rock-salt ZrC (Fm-3m) | DFT (PBE) | average volume per atom 13.1 Å3/atom [observed: volume 12.98 Å³/atom (298 K, diffraction)]
Cs2AgVS4 (Fddd) | DFT (PBEsol) | average volume per atom 29.9 Å3/atom [observed: volume 30.87 Å³/atom (diffraction)]
alamosite (lead metasilicate) | vdW-DF3-opt2 | average volume per atom 14.9 Å3/atom [observed: volume 14.93 Å³/atom (diffraction)]
disodium octaborate (P21/c) | PET-OMATPES (a learned potential that was trained on r2SCAN), at its own relaxed structure and not DFT's | average volume per atom 10.3 Å3/atom [observed: volume 10.60 Å³/atom (diffraction)]
indium vanadate (Cmcm) | revPBE | average volume per atom 14.5 Å3/atom [observed: volume 13.53 Å³/atom (diffraction)]
lithium zinc nitride (F-43m) | MS2 | average volume per atom 9.5 Å3/atom [observed: volume 9.67 Å³/atom (diffraction)]
terbium manganite (Pnma) | vdW-DF3-opt2 | average volume per atom 11.2 Å3/atom [observed: volume 11.49 Å³/atom (diffraction)]
MgZn2-type ScOs2 | vdW-DF3-opt2 | average volume per atom 16.5 Å3/atom
B11 ZrAg | DFT (PBEsol) | average volume per atom 19.4 Å3/atom [observed: volume 19.85 Å³/atom (diffraction)]
NaBa2Cu3S5 (C2/m) | optB88-vdW | average volume per atom 21.4 Å3/atom [observed: volume 21.35 Å³/atom (293 K, diffraction)]
cubic praseodymium dihydride | r2SCAN+rVV10 | average volume per atom 14.2 Å3/atom [observed: volume 13.80 Å³/atom (diffraction)]
3R-zirconium dichloride (R3m) | revPBE+D3 | average volume per atom 20.5 Å3/atom [observed: volume 21.33 Å³/atom (diffraction)]
NdAlO3 (R-3c) | DFT (PBEsol) | average volume per atom 10.5 Å3/atom [observed: volume 10.69 Å³/atom (diffraction)]
B-type samarium oxide | DFT (PBEsol) | average volume per atom 14.7 Å3/atom [observed: volume 14.97 Å³/atom (diffraction)]
CsGdZnTe3 (Cmcm) | HSE06 hybrid DFT | average volume per atom 37.8 Å3/atom [observed: volume 35.98 Å³/atom (153 K, diffraction)]
Na2CdGe2Se6 (Cc) | DFT (PBE) | average volume per atom 29.1 Å3/atom [observed: volume 27.11 Å³/atom (296 K, diffraction)]